Simulation summary

formula  space group  method  bulk modulus B0 [GPa]  observed
SnW31  No. 225  DFT-r2SCAN  313  -
Ca2BeAsP  C2/m  r²SCAN+rVV10  63  -
Al2CuTi  No. 123  DFT-r2SCAN  127  -
Co9NdSi4  No. 140  DFT-r2SCAN  196  -
CuPt5  No. 12  DFT-r2SCAN  254  -
orthorhombic strontium zirconate  No. 62  DFT-PBEsol  158  bulk modulus 157 GPa (powder, quoted from McKnight et al. and Knight and Bull)
Zn3CuNi4  No. 123  DFT-r2SCAN  177  -
Co3Fe2Si  No. 164  DFT-r2SCAN  213  -
Mo  Im-3m  DFT-r2SCAN  274  bulk modulus 273 GPa (bcc)
SnIn2CdN4  No. 121  DFT-r2SCAN  136  -
NbU3C4  No. 221  r²SCAN+rVV10  223  -
tetragonal lead titanate  No. 99  DFT-PBEsol  72  bulk modulus 88 GPa (tetragonal perovskite, single crystal, Brillouin light scattering)
Pb3B2O6  No. 12  DFT-r2SCAN  37  -
TaHfSe4  No. 12  r²SCAN+D4  35  -
SnAu2Mg3  No. 164  DFT-r2SCAN  72  -
Cu5Ca  No. 191  DFT-r2SCAN  104  -
HfSc5C4  No. 12  DFT-r2SCAN  119  -
AlBeTa4  No. 124  r²SCAN+rVV10  196  -
RhFeAs4  No. 10  DFT-r2SCAN  135  -
trirutile zinc antimonate  -  DFT-r2SCAN  197  -
TaTiN  No. 31  DFT-PBEsol  251  -
WBa3N4  No. 61  r²SCAN+rVV10  56  -
cubic silver molybdate  -  r²SCAN+rVV10  92  -
Mn3BaO6  No. 5  DFT-r2SCAN  124  -
Al8Mn4Sc  No. 139  DFT-r2SCAN  99  -
Li5Ni2CoMn2O10  P1  r²SCAN+U+rVV10  141  -
Ga2AgSc3  No. 164  DFT-r2SCAN  87  -
CaGe  No. 63  r²SCAN+rVV10  53  -
PbBaSi2O6  No. 63  r²SCAN+rVV10  71  -
Ag7AsS6  P213  DFT-r2SCAN  49  -
MoZrO4  No. 141  r²SCAN+U  271  -
Na3Y(CO3)3  Ama2  r²SCAN+rVV10  74  -